{"formula": "rocksalt BrLi", "xc": "WC", "mean atomic volume [Å^3/atom]": 20.2, "lab value": "volume 20.81 Å³/atom (diffraction)"}
{"formula": "ordered Mg0.5Zn0.5O", "sg": "No. 123", "xc": "LDA", "mean atomic volume [Å^3/atom]": 9.2}
{"formula": "C6Si5Ta", "sg": "No. 156", "case": "biaxial ε∥ = +1%, (0001) plane", "xc": "PET-OMat-S (machine-learned potential)", "mean atomic volume [Å^3/atom]": 11.3}
{"formula": "14H-SiC", "sg": "P3m1", "case": "-1.2% biaxial strain in the (0001) plane", "xc": "MEAM (force field)", "mean atomic volume [Å^3/atom]": 10.2, "lab value": "unstrained SiC (P3m1): volume 10.35 Å³/atom (diffraction)"}
{"formula": "ordered Zr0.5Ti0.5O2", "sg": "No. 119", "case": "biaxial ε∥ = -1%, (001) plane", "xc": "PBEsol+D3(BJ)-ATM", "mean atomic volume [Å^3/atom]": 12.5}
{"formula": "vacancy-ordered double perovskite Cl6Cs2Ti", "xc": "PET-OMat-S (machine-learned potential)", "mean atomic volume [Å^3/atom]": 32.9, "lab value": "volume 29.64 Å³/atom (diffraction)"}
{"formula": "AsIn5N4", "sg": "No. 160", "xc": "LDA", "mean atomic volume [Å^3/atom]": 17.1}
{"formula": "zincblende AlP", "sg": "No. 216", "xc": "PBE+D3(BJ)", "mean atomic volume [Å^3/atom]": 20.3}
{"formula": "BrCaSb", "sg": "No. 43", "xc": "PET-MAD-S 1.6 (machine-learned potential)", "mean atomic volume [Å^3/atom]": 31.7}
{"formula": "ordered Ge0.5Si0.5O2", "sg": "No. 31", "case": "biaxial ε∥ = +0.8%, (001) plane", "xc": "rigid-ion Morse (force field)", "mean atomic volume [Å^3/atom]": 9.0}
{"formula": "AlB5N6", "sg": "No. 156", "case": "uniaxial strain ε = -1% along [1-100]", "xc": "PET-OMat-S+D3(BJ) (machine-learned potential)", "mean atomic volume [Å^3/atom]": 6.6}
{"formula": "GeSb2Te4", "sg": "I-4m2", "xc": "SevenNet-0 (machine-learned potential)", "mean atomic volume [Å^3/atom]": 32.5}
{"formula": "LiMnSnO4", "sg": "Pmc21", "case": "spins ferromagnetic", "xc": "PBEsol", "mean atomic volume [Å^3/atom]": 11.2}
{"formula": "BiSbAs2O10", "sg": "P-1", "case": "-2% biaxial strain in the (100) plane", "xc": "WC", "mean atomic volume [Å^3/atom]": 13.9}
{"formula": "AlLa3O9Ti2", "sg": "No. 164", "xc": "SevenNet-0 (machine-learned potential)", "mean atomic volume [Å^3/atom]": 11.9}
{"formula": "AlMgMo4", "sg": "No. 12", "case": "biaxial ε∥ = -2.4%, (001) plane", "xc": "PET-OMat-S (machine-learned potential)", "mean atomic volume [Å^3/atom]": 15.9}
{"formula": "ordered Sn0.5Si0.5C", "sg": "No. 160", "xc": "PET-MAD-S 1.6+D3(BJ) (machine-learned potential)", "mean atomic volume [Å^3/atom]": 13.1}
{"formula": "PbSi2", "sg": "No. 156", "xc": "PET-OMat-S (machine-learned potential)", "mean atomic volume [Å^3/atom]": 26.2}
{"formula": "O3S3Sc4", "sg": "No. 10", "case": "under 4 GPa pressure", "xc": "SevenNet-0 (machine-learned potential)", "mean atomic volume [Å^3/atom]": 15.0}
{"formula": "GeMgN2", "sg": "No. 156", "case": "under 6 GPa pressure", "xc": "WC", "mean atomic volume [Å^3/atom]": 11.6}
{"formula": "InN7Sc6", "sg": "No. 166", "xc": "PBEsol", "mean atomic volume [Å^3/atom]": 11.4}
{"formula": "Mg2ZnO3", "sg": "P-3m1", "case": "-3.6% uniaxial strain along [0001]", "xc": "RPBE+D4", "mean atomic volume [Å^3/atom]": 9.4}
{"formula": "N3NbTi2", "sg": "No. 71", "xc": "PBE", "mean atomic volume [Å^3/atom]": 10.0}
{"formula": "ordered In2S2.5Se0.5", "sg": "No. 5", "xc": "PET-OMAD-S (machine-learned potential)", "mean atomic volume [Å^3/atom]": 22.5}